InGaN₂ in Pmc2₁, No. 26
functional: DD-RSH-CAM with spin-orbit coupling
calculated bandgap energy: 1.7 eV
lab value: In0.5Ga0.5N (alloy, wurtzite, P63mc): band gap 1.75 eV (film, 295 K, optical absorption)

Li₂Ba₄Cd₃P₆ in Cmcm, No. 63
functional: HSE
calculated smallest direct band-gap energy Eg,dir: 1.13 eV
calculated fundamental gap including spin–orbit effects: 1.09 eV

Ba3ReN3 in P63/m
functional: r²SCAN
calculated density: 6.37 g/cm^3
cohesive energy (E_coh): 4.81 eV per atom
DOS at EF: 0.587 per eV per atom

Ag2HgSnTe2S2 in C2, (100) surface
functional: r2SCAN+rVV10
E_surf: 0.3 J/m2

Au2TiAl in Fm-3m, (211) surface
functional: r²SCAN
E_surf: 1.3 J/m2

monazite-type neodymium(III) arsenate, Hf incorporated on the Nd sublattice
functional: the study of a defect in HSE06 (with r2SCAN's lattice and size correction)
remark: 4f levels left out
donor level below the CBM (HSE06): 2.13 eV
acceptor transition level of the defect above the valence band maximum (HSE06): 4.17 eV
HSE06 trap depth of the deepest defect level, relative to the nearest band edge: 2.13 eV

Zr₃NbC₄ in R3̄m, No. 166
functional: r²SCAN
E_form: -0.9 eV per atom

Cd5SeS4 in R3m
functional: HSE06 with spin-orbit coupling where it matters, at 300 K
valence-band DOS effective mass md* from HSE06: 0.90 m_e

Ba₁₂Ru₃MoO₂₈ in P1, No. 1
functional: r²SCAN
calculated density: 5.77 g/cm^3
signed distance to the hull of all other phases (positive above): 139 meV/atom
cohesive energy (E_coh): 5.05 eV per atom

HoTi₂Al₄ in I4/mmm, No. 139
functional: r²SCAN
volume: 18 A^3/atom

Zr2Zn3Al in Pmm2
functional: r²SCAN
net spin moment: 0.0 μ_B/atom

Mg6ZrS8 in Fm-3m
functional: HSE
calculated smallest direct band-gap energy Eg,dir: 3.04 eV

Mn3Fe2Si3 in P63/mcm, (0001) surface
functional: r²SCAN
E_surf: 1.9 J/m2

CeOs₃B₂ in P6/mmm, No. 191
functional: r²SCAN
modulus of elasticity in shear: 133 GPa
Young's modulus (Y): 343 GPa

FeTi2O5 in Cmcm, neutral Ti vacancy
functional: r2SCAN+U
net magnetic moment of the vacancy supercell relative to the pristine supercell: 0.00 Bohr magnetons

pyrochlore gadolinium zirconate
functional: r²SCAN
net spin moment: 0.0 μ_B/atom

B2 ruthenium aluminide(110), sites: 1
functional: RPA, on RPBE's structures
RPA adsorption energy of CO: -1.82 eV

La₂Ni₂Ge in Immm, No. 71, compare: mixture
functional: GGA-PBEsol
Eg (PBEsol): 0.00 eV

Lu₂HgO₄ in Fd3̄m, No. 227
functional: r²SCAN
calculated density: 9.72 g/cm^3
signed distance to the hull of all other phases (positive above): 85 meV/atom
cohesive energy (E_coh): 5.71 eV per atom

Ag₂HgGeSe₄ in I4̄, No. 82
functional: the study of doping limits (r2SCAN, against HSE06's band edges)
E_CBM − E_pin for n-type doping: -0.19 eV
EF − EV at the p-type doping limit: 0.32 eV

Ca7MnSn4Se16 in C2/m
functional: HSEsol
calculated density: 4.51 g/cm^3
signed distance to the hull of all other phases (positive above): 44 meV/atom

HoFeAl in Amm2
functional: r²SCAN
remark: 4f moments left out
maximum local magnetic moment: 2.80 Bohr magnetons
magnetisation μ0M: 0.15 T
absolute value of the spin polarization at EF: 9 %
energy of the lowest non-ferromagnetic order relative to the ferromagnetic state: -10 meV per magnetic atom
lab value: HoFeAl (MgZn2 type, P63/mmc): saturation moment per atom 2.7 μB

La₂Pd₂Pb(201) in P4/mbm, No. 127
functional: r²SCAN
E_surf: 0.9 J/m2

stannite-type CuZn₂GaSe₄
functional: a calculation of effective masses (r2SCAN on HSE06's structure, without spin-orbit coupling)
energy separation to the next band at the valence band maximum: 0.08 eV